Computed values

Formula, Space group, Case, experiment, Method, Remark, Result
La11Y12SbO24(O2)12, Cm, -, -, r²SCAN, -, bulk modulus 137 GPa
LaPt2Al3, C2/m, (11-3) face, -, the study of adsorption in HSE06+D4 (starting from r2SCAN's structures), -, adsorption energy of H by HSE06+D4 -0.71 eV; adsorption energy of CO by HSE06+D4 -1.45 eV; adsorption energy of H less that of CO by HSE06+D4 0.74 eV
KGaTe2, Fdd2, -, -, r2SCAN+rVV10, -, density 4.26 g/cm³; cohesive energy 3.03 eV/atom
SrAg2Bi2, P4/nmm, -, -, r2SCAN+rVV10, -, formation energy -0.37 eV per atom
ZrGeSb, P4/nmm, interstitial O, -, r²SCAN, -, binding energy of one added O atom 1.76 eV; volume that one added O atom takes up 12.6 Å³; change of the cell's net moment with one O atom added 0.00 μB
Mg(SH)I, Pmn21, spin-paired calculation, -, r2SCAN+rVV10, -, density 3.53 g/cm³; cohesive energy 3.10 eV/atom
Y12Ni6Ag, Im-3, -, -, r²SCAN, -, volume 24.0 Å³ per atom
Zr6Pb2O, P4/mnc, (101) surface, -, the study of adsorption in BEEF-vdW (on RPBE's structures), -, spread of the adsorption energy of H over BEEF-vdW's ensemble 0.08 eV
β-aluminium telluride, P21/c, -, -, r2SCAN+rVV10, -, calculated excess of a free layer's least direct gap over its band gap 0.12 eV; depth of a free layer's highest filled level below the vacuum's 5.19 eV; step in the vacuum level across a free layer 0.00 eV; calculated excess of a free layer's band gap over the crystal's 0.09 eV; net moment of a free layer 0 μB per nm²
PbFCl-type CaBrF, P4/nmm, -, -, r2SCAN+rVV10, -, bulk modulus 33 GPa
Cs3W2N5, I41, (101) face, -, r²SCAN, may be polar, surface energy 0.76 J/m²
strontium yttrium tantalate, I4/m, -, "Sr2YTaO6 (P21/c): band gap 4.7 eV (powder, diffuse reflectance)", HSE, -, calculated band gap 5.46 eV
Mg8V5O16, P-1, -, -, r²SCAN, -, volume 10.1 Å³ per atom
Al4AsP3, Amm2, -, -, r2SCAN+rVV10, -, bulk modulus 88 GPa
K6Si2O7, P21/c, -, -, r²SCAN, -, shear modulus 23 GPa; Young's modulus 60 GPa
LiSrAs, Pnma, (111) face, -, r²SCAN, -, surface energy 0.78 J/m²
indium monoiodide, Cmcm, -, -, r2SCAN+rVV10, -, shear modulus 11 GPa; Young's modulus 27 GPa
NiRhAs6, Pmmn, -, -, r²SCAN, -, calculated band gap 0.00 eV
Ti5Re4Zn, R-3m, -, -, r²SCAN, 41% if the elements aren't told apart, share of the equilibrium shape on its main form of face 25.9 %
Zr3Tc2Ag, P4/mmm, -, -, r²SCAN, -, shear modulus 53 GPa; Young's modulus 141 GPa
CsI5, Cmcm, (101) face, -, r2SCAN+rVV10, -, surface energy 0.14 J/m²
NaTaSiO5, C2/c, (10-1) face, -, r²SCAN, -, surface energy 1.16 J/m²
tetragonal strontium molybdate(VI), -, -, formation enthalpy -370 kcal/mol (298 K), r2SCAN+rVV10, -, formation energy -2.81 eV per atom
CaSn4Te5, I4/mmm, "(110) face, against: InP", -, r2SCAN+rVV10, about 0.8 eV more on a face of like energy, semilocal ionisation energy 3.98 eV; semilocal electron affinity 3.58 eV
Sc6Ga2N, Fm-3m, (110) face, -, r²SCAN, -, work function 2.70 eV
CaMg2Sb2, P-3m1, -, -, HSE, -, calculated least direct gap 2.08 eV; calculated band gap with spin-orbit coupling 1.15 eV
In2GeS, I-42d, -, -, "the study of doping limits (r2SCAN, against HSE06's band edges)", -, n-type doping limit below the conduction-band bottom -0.703 eV; p-type doping limit above the valence-band top 0.42 eV
KGeON, Pca21, -, -, r2SCAN+rVV10, -, bulk modulus 87 GPa
MgCdZn2Te4, I-42m, "neutral Zn vacancy, Zn-rich", -, r2SCAN+rVV10, -, formation energy 2.91 eV
Pd48GeP15, Cm, -, -, r²SCAN, -, formation energy -0.50 eV per atom
Y2Co2Al, Immm, (001) face, -, r²SCAN, -, work function 2.21 eV
Zn2SnGeP4, I-4, -, -, r2SCAN+rVV10, -, formation energy -0.26 eV per atom